Calculated properties

* Pd2AuIn4 (space group C2/m): PBEsol (remark: doubtful: the k-mesh, or the interpolation on it, may be too coarse) unit-cell parameter a 7.271 Å, cell parameter along the b axis 4.278 Å
* TaAgF6 (space group P42/mcm, tetragonal): r2SCAN softest optical mode frequency at q = 0 (negative if unstable) -32.75 cm⁻¹, relative permittivity εr (electronic contribution, averaged over directions) 2.471, directionally averaged long-wavelength refractive index 1.572, birefringence (ne − no) -0.006
* SnZn2O4 (space group Cmmm, orthorhombic): TPSS average volume per atom 11.9 A^3/atom
* PbTe (space group P63/mmc): HSE06 calculated lowest direct band-gap energy E_dir 0.490 eV [experiment: PbTe (rocksalt, Fm-3m): smallest direct gap 0.32 eV (300 K)]
* Mg3HgSe2Te2 (space group R3m): LDA+U CBM effective mass 0.08 m_0
* Sn2BiNaO6 (space group Imm2, orthorhombic): PBEsol reciprocal of the direction-averaged inverse hole effective mass 2.139 m_0
* SrPtNi (space group Imma): HSE06 calculated energy band gap 0.00 eV
* Ti4CN3 (space group P2/m, monoclinic): MACE-MPA-0 (machine-learned potential) (remark: without LO-TO splitting) ω_max(Γ) 699 cm⁻¹
* In3GaPAs3 (space group Cm, monoclinic): SCAN+rVV10 formation energy per atom -0.30 eV atom⁻¹
* HfZrNi4B4 (space group Cmmm), +3.6% shear strain between [001] and [010]: LDA density of electronic states g(E) within roughly 0.2 eV on either side of the Fermi level 0.546 states/eV per atom
* InAlP2 (space group P3m1), -2.25% uniaxial strain along [0001]: r2SCAN calculated lowest direct band-gap energy E_dir 1.990 eV [experiment: Al0.5In0.5P (alloy, F-43m): smallest direct gap 2.61 eV (film, 6e+17 carriers per cm³, p-type cladding layer in laser structure, photoreflectance)]
* TiHfSe2Te2 (space group Pm, monoclinic): r2SCAN+D3(BJ) average volume per atom 26.3 A^3/atom
* PtSBr2 (space group P21/m, monoclinic): r2SCAN+rVV10 formation energy per atom -0.44 eV atom⁻¹
* AuTi3 (space group P4/mmm, tetragonal): PBEsol formation energy per atom -0.26 eV atom⁻¹
* InAl2YO6 (space group R-3, rhombohedral): r2SCAN softest optical mode frequency at q = 0 (negative if unstable) 98.18 cm⁻¹, relative permittivity εr (electronic contribution, averaged over directions) 3.389, directionally averaged long-wavelength refractive index 1.841, birefringence (ne − no) 0.003
* MgZnCd2Se4 (space group Cm): PBEsol CBM effective mass 0.10 m_0
* SnRuMg (space group Pmmm, orthorhombic): r2SCAN+SOC density of electronic states g(E) within roughly 0.2 eV on either side of the Fermi level 0.438 states/eV per atom
* L12 AgPt3, [001] axis strained uniaxially by -0.8%: LDA average volume per atom 14.9 A^3/atom [experiment: unstrained AgPt3 (Pm-3m): volume 14.83 Å³/atom (diffraction)]
* InRbO2 (space group R-3m, rhombohedral): r2SCAN+rVV10 CBM effective mass 0.30 m_0
* W2NbTa (space group Fm-3m, cubic): HISS average volume per atom 16.6 A^3/atom
* Cd2Hg2Se2TeS (space group P1, triclinic): PBEsol (remark: without LO-TO splitting) ω_max(Γ) 258 cm⁻¹
* ZnInAlS4 (space group I-4), on the lattice of ZnGaAlS4: HSE06+BSE refractive index at 589 nm including excitonic effects 2.573
* Al2InNAs2 (space group Cm, monoclinic), at p = 12 GPa: r2SCAN-L density of electronic states g(E) within roughly 0.2 eV on either side of the Fermi level 0.070 states/eV per atom
* IrCo3Nb4 (space group I4/mmm, tetragonal): PET-MAD-S 1.6 (machine-learned potential) average volume per atom 14.4 A^3/atom